First-principles data

formula	space group	system	functional	workfunction [eV]	expt.
Nb7C6	R-3	(12-32)-oriented surface	DFT (r2SCAN)	3.65	-
Cs12Pd5C10	R-3	(11-20)-oriented surface	DFT (r2SCAN)	2.18	-
Na14Li	I4/m	(310)-oriented surface	DFT (r2SCAN)	2.67	-
Ti4TaC3N2	I4/mmm	(110)-oriented surface	DFT (r2SCAN)	3.34	-
Rb2Ir2PtGe3	P-42m	(001) surface	DFT (r2SCAN)	1.76	-
BaTaO3	Pm-3m	(100)-oriented surface	DFT (r2SCAN)	1.91	-
Ti9O2N4	P-3c1	(10-12)-oriented surface	DFT (r2SCAN)	3.07	-
Ti2Ta2C2Sb	P6_3/mmc	(0001)-oriented surface	DFT (r2SCAN)	5.22	-
IrTe2	Pa-3	(100) surface	r²SCAN+rVV10	4.64	IrTe2 (P-3m1): work function 5.3 eV (single crystal, (001) face, 298 K, photoemission secondary-electron edge)
Y2RuRh	Fm-3m	(331)-oriented surface	DFT (r2SCAN)	3.46	-
FeCo2B	Pnma	(210)-oriented surface	DFT (r2SCAN)	4.36	-
zirconium diarsenide	P4/nmm	(001)-oriented surface	DFT (r2SCAN)	5.42	-
Ta6Sn3C4	P-6m2	(0001)-oriented surface	DFT (r2SCAN)	4.94	-
TaNbWOs	F-43m	(110)-oriented surface	DFT (r2SCAN)	4.71	-
fcc nickel	-	(100)-oriented surface	DFT (r2SCAN)	4.96	work function 5.2 eV (fcc, (100) face, UPS)
HfZnSi	Pnma	(101)-oriented surface	DFT (r2SCAN)	4.70	-